DFT results

Formula & Space group & System & Theory & Remark & top zone-centre optical mode [cm-1] & measured \\
\hline
Ta2CuPdAl2 & C2/m & - & PBEsol & without LO-TO splitting & 498 & - \\
V5RuSi2 & P-4m2 & - & HSE06 & without LO-TO splitting & 397 & - \\
NiAs-type NbS & P63/mmc & - & BLYP & without LO-TO splitting & 347 & - \\
tetragonal CaWO4 & - & - & r²SCAN & without LO-TO splitting & 925 & highest zone-centre phonon = 912 cm⁻¹ (scheelite, quoted from earlier observation) \\
In3Al2AsSb4 & R3m & biaxially strained by -1.5% in the (0001) plane & r²SCAN & without LO-TO splitting & 355 & - \\
BSiAsN4 & R3 & - & PET-OMat-S (machine-learned potential) & without LO-TO splitting & 1251 & - \\
half-Heusler ZrRhBi & - & - & r²SCAN & without LO-TO splitting & 192 & - \\
HfTiNb2Ge2 & I4mm & - & r²SCAN & without LO-TO splitting & 300 & - \\
beta-WSi2 & - & - & PBEsol & without LO-TO splitting & 420 & WSi2 (I4/mmm): highest zone-centre phonon = 450 cm⁻¹ (film, Raman scattering) \\
MgBePb2As4 & I-4 & - & PBEsol & without LO-TO splitting & 504 & - \\
K2AcSbSe4 & P2/m & - & PET-OMat-S (machine-learned potential) & without LO-TO splitting & 159 & - \\
CuNb2Sb3 & P-4m2 & +1.5% uniaxial strain along [001] & PBEsol & without LO-TO splitting & 225 & - \\
CdHg2ZnS4 & Cm & -1% uniaxial strain along [100] & Stillinger-Weber (force field) & without LO-TO splitting & 427 & - \\
Ti3C2N & P-3m1 & [1-100] axis strained uniaxially by +1.6% & GFN1-xTB (tight binding) & without LO-TO splitting & 554 & - \\
Cs2AgI & P4/mmm & - & SevenNet-l3i5 (machine-learned potential) & without LO-TO splitting & 72 & - \\
MgZnTl2F6 & Fm-3m & - & PET-MAD-S 1.6 (machine-learned potential) & without LO-TO splitting & 463 & - \\
TiCuAg & I4mm & - & HSE12s & without LO-TO splitting & 233 & - \\
CdAl4P4S & R3m & - & PBEsol & without LO-TO splitting & 473 & - \\
V2Fe & P-3m1 & P = 7.5 GPa & PBEsol & without LO-TO splitting & 332 & - \\
Al5PBi2Sb2 & R3m & (0001) biaxial strain, ε∥ = +1.6%, ε⊥ = 0 & PBEsol & without LO-TO splitting & 399 & - \\
MgZrRhCu & F-43m & - & PET-OMat-S (machine-learned potential) & without LO-TO splitting & 270 & - \\
Ga4BP5 & I-4m2 & - & GFN1-xTB (tight binding) & without LO-TO splitting & 572 & - \\
Li3NbO4 & I4/mmm & - & r2SCAN+D3(BJ)-ATM & without LO-TO splitting & 701 & - \\
TaNiGe2 & P4/mmm & - & HISS & without LO-TO splitting & 212 & - \\